Calculated properties

orthorhombic ordered KLi2As0.5Sb0.5 (Pmm2, no. 25)
functional: TASK
theoretical E_g (direct): 2.514 eV

orthorhombic ordered In0.5Ga0.5As0.5P0.25Sb0.25 (Cmm2, no. 35)
functional: PET-OMat-S (machine-learned potential)
VRH shear modulus G: 29.20 GPa
Hill-averaged Young's modulus: 73.65 GPa
maximum zone-centre phonon frequency ω_max of the modelled cell: 287.1 cm⁻¹
mixing enthalpy with respect to Cmm2 In2Ga2P3Sb and Cmm2 In2Ga2As3Sb: 2.744 meV/atom
Voigt-Reuss-Hill Poisson ratio ν_VRH: 0.261
theoretical Vickers hardness (H_v, empirical model): 4.409 GPa

1T-tin diselenide (P-3m1, no. 164), +1.5% shear deformation between [11-20] and [1-100]
functional: rVV10
lowest ω_opt(Γ) (< 0 if imaginary): 117.3 cm⁻¹

trigonal Sn3SSe5 (P3m1, no. 156)
functional: DSH
theoretical bandgap: 1.6 eV
measured: Sn3SSe5 (alloy, P-3m1): optical gap 1.41 eV (300 K, piezoreflectance)